Computed values

monoclinic ZnTeSe2 in C2/m by rev-vdW-DF2 -> bulk modulus 46 GPa
Zr2MnIn in P4/mmm by DFT (PBEsol) -> bulk modulus 120 GPa
hexagonal CrN2 in P-6m2 by vdW-DF3-opt1 -> bulk modulus 344 GPa; vs measured: CrN2 (P63/mmc): bulk modulus 286 GPa (in situ high-pressure X-ray diffraction)
rhombohedral TaNb2W4Ti in R-3m by DFT (PBEsol) -> bulk modulus 240 GPa
trigonal CdSnCl6 in P312 by r2SCAN meta-GGA -> bulk modulus 36 GPa
hexagonal MgHf2B6 in P6/mmm by PET-MAD-S 1.6 (machine-learned potential) -> bulk modulus 169 GPa
monoclinic Nb2MoO8 in C2/m by PET-OMAD-S (machine-learned potential) -> bulk modulus 192 GPa
tetragonal MnPd2PtNi4 in P4/mmm by DFT-LDA -> bulk modulus 219 GPa